First-principles data

Compound & Space group & Case & experiment & Method & Remark & Volume [Å³/atom] \\
\hline
Ge$_2$Y & I4$_1$/amd, tetragonal & - & - & DFT (r2SCAN) & - & 21.6 \\
Cl$_4$H$_2$Sn$_2$ & P2$_1$/c, monoclinic & - & - & rVV10 & - & 24.5 \\
YCrRh6 & P4/mmm & - & - & DFT (r2SCAN) & - & 14.7 \\
beta-Br$_3$CsSn & - & - & - & DFT-PBEsol & - & 37.9 \\
CNTaTi$_3$ & Amm2, orthorhombic & - & - & DFT-PBEsol & - & 12.7 \\
Ir$_2$Ta$_3$ & P4/mmm, tetragonal & - & - & PET-OMAD-S (machine-learned potential) & - & 16.1 \\
double perovskite BiCl$_6$Cs$_2$Cu & - & - & - & MACE-MPA-0 (machine-learned potential) & doubtful: it relaxed to a cell whose proportions differ from the given one's by over 8% & 32.5 \\
SnTe & P6$_3$/mmc, hexagonal & - & SnTe (Fm-3m): volume 31.11 Å³/atom (diffraction) & DFT-PBEsol & - & 31.5 \\
Ag$_2$O$_4$PbSi & I-4, tetragonal & at 16 GPa & - & hybrid DFT (HSE06) & - & 12.8 \\
Ni3Au6Sn2Bi & P3m1 & - & - & DFT (r2SCAN) & - & 18.6 \\
AgCu & P21/m & -1.5% uniaxial strain along [001] & - & DFT (r2SCAN) & - & 14.4 \\
Cd$_6$S$_4$SeTe & P3m1, trigonal & - & - & PET-OMat-S (machine-learned potential) & - & 28.3 \\
Cd$_2$MgO$_4$Sn & Imm2, orthorhombic & - & - & DFT-PBEsol & - & 16.6 \\
CrO$_6$Se & P4/mmm, tetragonal & - & - & DFT (r2SCAN) & - & 11.5 \\
C$_{10}$H$_8$N$_2$S$_2$ & P2$_1$/c, monoclinic & at 4 GPa & C10H8N2S2 (P21/c) at ambient pressure: volume 10.94 Å³/atom (153 K, diffraction) & HSE06+D3 & - & 9.0 \\
AlCu$_2$FeO$_4$ & P-31m, trigonal & - & - & DFT-PBEsol & doubtful & 9.8 \\
HfMo$_2$O$_{10}$Zr & P-1, triclinic & - & - & r²SCAN+D3(BJ) & - & 15.6 \\
C$_2$CrN$_2$Nb$_3$ & P3m1, trigonal & - & - & DFT-PBEsol & - & 10.2 \\
Al$_3$Ga$_4$N$_4$P$_3$ & Imm2, orthorhombic & - & - & rev-vdW-DF2 & - & 14.8 \\
C$_{10}$H$_{14}$MgN$_4$O$_8$ & P-1, triclinic & -0.75% biaxial strain in the (001) plane & unstrained C10H14MgN4O8 (P-1): volume 9.69 Å³/atom (293 K, diffraction) & HSE06+D3 & - & 9.2 \\
HgPb$_5$S$_6$ & C2/m, monoclinic & -1.6% biaxial strain in the (001) plane & - & hybrid DFT (HSE06) & - & 25.3 \\
C2H4N2Se2 & P21/c & - & - & r²SCAN+D3(BJ) & - & 13.4 \\
Ba$_2$HfLi$_2$S$_5$ & C2/m, monoclinic & - & - & PET-MAD-S 1.6 (machine-learned potential) & - & 23.4 \\
AlNiPtRu & F-43m, cubic & - & - & PET-OMat-S (machine-learned potential) & - & 13.8 \\